BaPtSn3 (I4mm): calculated and measured properties

Lattice constant a. Calculations give 4.93 Å with DFT-r2SCAN. Experiment gives 4.85 Å (single crystal, single-crystal X-ray diffraction).

Lattice constant c. Calculations give 11.15 Å with DFT-r2SCAN. In the lab it is 11.07 Å (single crystal, single-crystal X-ray diffraction).